Experiment gives CaSO4 (orthorhombic, Cmcm) a formation enthalpy of -1434.1 kJ/mol, or -2.4772 eV/atom (298 K).
Task: estimate the SevenNet-0 (machine-learned potential) result for CaSO4 (F-43m).
Answer: formation energy -2.14 eV/atom

Experiment gives SiC (R3m) a volume of 10.33 Å³/atom (diffraction).
Q: What does EDIP (force field) give for SiC (silicon carbide) (P3m1)?
A: The volume is 10.4 Å³/atom.

Task: estimate the DFT-LDA result for Al₂InGaO₆ (R3) (remark: doubtful).
Answer: hole mass (harmonic mean over directions) 1.706 m_e

Q: What does LDA (VWN) give for Ti₂ZrMoGe₄ (C2/m)?
A: The density of states within about 0.2 eV of the Fermi level is 0.552 states/eV per atom.